Simulation summary

At the r²SCAN level, the (010) Cl6 I6 K2 Pt3 Ti1 surface (C2/m) shows a surface energy per unit area of 0.06 J m-2.
According to r2SCAN+rVV10, wurtzite InBi has a mean atomic volume of 37.8 A^3/atom. Measurements on InBi (P4/nmm) find a volume of 29.88 Å³/atom (diffraction).
According to r2SCAN, from the elastic constants, wurtzite BeO has a polycrystalline longitudinal sound velocity of 12.16 km s⁻¹, a polycrystalline transverse sound velocity of 7.42 km s⁻¹ and an elastic Debye temperature of 1283 K. Experiment gives BeO (P63mc) a longitudinal speed of sound of 12.05 km/s (bromellite, polycrystal, 298 K, ultrasonic interferometry), a transverse speed of sound of 7.11 km/s (isotropic average) and a Debye temperature of 1173 K (approximate).
According to r²SCAN, Fe3 Mn1 Mo1 Ta1 (P63mc) has a magnetization M of 0.00 μB/atom.
At the HSE level, Al1 O4 P1 (I-4) shows a calculated E_gap of 7.46 eV. Measurements on Al1 O4 P1 (phase not stated) find an optical gap of 8.1 eV.
According to r²SCAN, Be1 Cs1 S3 V1 (Cmcm) has a maximum local magnetic moment of 1.74 μB, a net magnetization of 0.00 T and an E(lowest non-FM order) − E(FM) of -5 meV per magnetic atom.
At the r²SCAN level, Ca3WInAs5 (Pm) shows a mean atomic volume of 25.4 A^3/atom.
At the r²SCAN level, CeY2H6 (Immm) shows a maximum local magnetic moment of 0.87 μB, a net magnetization of 0.00 T, an absolute value of the spin polarization at EF of 0.00 % and an E(lowest non-FM order) − E(FM) of -5 meV per magnetic atom.
At the r2SCAN+U level, Nd4Cu5O11 (C2/m) shows a mean atomic volume of 13.2 A^3/atom.
According to SCAN, As3 Cs2 (Fmmm) has a mean atomic volume of 40.2 A^3/atom.
At the r²SCAN level, the (130) Al2 Mn1 surface (C2/c) shows a surface energy per unit area of 1.57 J m-2.
At the r²SCAN level, LuCo4Ge2 (P42/mnm) shows a mean atomic volume of 13.8 A^3/atom.
At the r²SCAN level, the (010) Cr1 Li4 Mn3 O16 P4 surface (Pm) shows a surface energy per unit area of 0.72 J m-2.
According to r²SCAN, the (10-11) C2 Hf3 Ir1 surface (P63/mmc) has a surface energy per unit area of 2.11 J m-2.
According to r²SCAN, cubic HfO2 has a density ρ of 10.80 g/cm^3, an energy relative to competing phases of 81 meV/atom and a cohesive energy of the solid of 7.74 eV per atom. Measurements on it find a density of 10.3 g/cm³ (fluorite, high-temperature phase). Measurements on HfO2 (monoclinic, P21/c) find a cohesive energy of 7.81 eV per atom (atomization enthalpy at 298 K, thermochemical cycle).
According to r2SCAN+rVV10, Al3 Bi1 Te6 (P21/c) has a density ρ of 4.97 g/cm^3, an energy relative to competing phases of -5 meV/atom and a cohesive energy of the solid of 3.35 eV per atom.
At the derived from VASP (r2SCAN-L) and from the RPA on formation and cohesion (on r2SCAN's orbitals) level, Ge1 K2 Pd3 (R-3m) shows an abs(ΔEf(RPA) − ΔEf(DFT)) of 0.03 eV per atom.
According to r2SCAN+rVV10, V2Au3P3 (C2/m) has an energy relative to competing phases of 73 meV/atom and an electronic DOS g(EF) of 0.28 per eV per atom.
At the r²SCAN level, Mo1 N3 Zr2 (Cmcm) shows a magnetization M of 0.00 μB/atom.
According to r2SCAN+U+rVV10, Co1 F6 Zn2 (P42/mnm) has a density ρ of 4.89 g/cm^3 and an energy relative to competing phases of 1 meV/atom.
At the r²SCAN level, α-NiS (P63/mmc) shows a density ρ of 5.37 g/cm^3 and a cohesive energy of the solid of 4.29 eV per atom. When it is measured, the density is 5.5 g/cm³ (NiAs type). When NiS (millerite, R3m) is measured, the cohesive energy is 4.12 eV per atom.
According to r2SCAN+rVV10, Co1 Mg2 Se3 (P4/nmm) has a density ρ of 4.82 g/cm^3, an energy relative to competing phases of 46 meV/atom, a cohesive energy of the solid of 3.82 eV per atom and an electronic DOS g(EF) of 0.22 per eV per atom.
At the r2SCAN+rVV10 level, SrCu2O2 (I41/amd) shows a compression modulus of 87 GPa.
According to r2SCAN+U+rVV10, TiCO3 (P-1) has a mean atomic volume of 11.8 A^3/atom.